Computed values

[GW (G0W0@PBE)] 4H-SiC in P63mc, +2.4% biaxial (0001) strain at constant perpendicular cell length: calculated min. direct gap = 4.221 eV [observed: unstrained SiC (3C, F-43m): smallest direct gap 6.0 eV (298 K)]
[PET-OMat-S (machine-learned potential)] TaNbN2 in P4/mmm: average volume per atom = 10.9 Å³/atom
[PBEsol] layered hexagonal AlN in P63/mmc: polycrystalline transverse sound velocity = 5.978 km s⁻¹, Debye temperature from elastic constants = 925.3 K [observed: AlN (P63mc): transverse speed of sound 6.4 km/s (from the single-crystal elastic constants); AlN (hexagonal, P63mc): Debye temperature 950 K (from elastic constants, from polycrystalline elastic constants)]
[HSE06@PBE] monoclinic ordered Ge0.75Si0.25O2 in C2, +0.8% (010) biaxial strain: calculated E_gap = 5.49 eV
[r2SCAN] cubic Ca6SnSiN2 in Fm-3m: average volume per atom = 22.6 Å³/atom
[LDA] ordered InSe0.75S0.25, two-dimensional crystal, under an in-plane biaxial strain of +4% (remark: doubtful): conduction band minimum below the vacuum level = 5.34 eV
[PBE+D3(BJ)] α-SnO in P4/nmm, -3% biaxial strain in the (001) plane: calculated E_gap = 0.00 eV [observed: unstrained SnO (P4/nmm): band gap 0.7 eV]
[optB88-vdW] orthorhombic ordered NiGe0.5Si0.5 in Pmn21, -2% (010) biaxial strain: calculated E_gap = 0.00 eV
[PBE] hexagonal Au2AgGa in P-6m2: ΔEf = -0.08 eV atom⁻¹
[WC] cubic TaFe3 in Fm-3m: bulk modulus B0 = 232 GPa
[r2SCAN+D3(BJ)] trigonal Sn2HfS6 in P-3m1, -2% (0001) biaxial strain: harmonic mean of the directional hole effective masses = 0.397 mₑ, energy difference ΔE with respect to the unstrained lattice = 10.43 meV per atom, average in-plane stress (σxx + σyy)/2 (tensile > 0) = -3.715 GPa
[rev-vdW-DF2] hexagonal BN in P-6m2: average volume per atom = 8.8 Å³/atom [observed: BN (F-43m): volume 5.91 Å³/atom (diffraction)]
[PBEsol] tetragonal LaB2C2 in P4/mbm, uniaxial [110] strain of +1.5%: average DOS within approximately ±0.2 eV of the Fermi level = 0.196 states/eV per atom, energy difference ΔE with respect to the unstrained lattice = 3.129 meV per atom, stress along the uniaxial loading direction (positive for tension) = 6.270 GPa
[LDA] orthorhombic Fe2Pt3PdNi2 in Pmm2, uniaxial [001] strain of -1.6%: magnetic moment = 1.12 Bohr magnetons per atom
[SevenNet-0 (machine-learned potential)] trigonal In2F in P-3m1: average volume per atom = 23.8 Å³/atom
[PBE] monoclinic Ni3PdGe4 in Pm: average volume per atom = 14.6 Å³/atom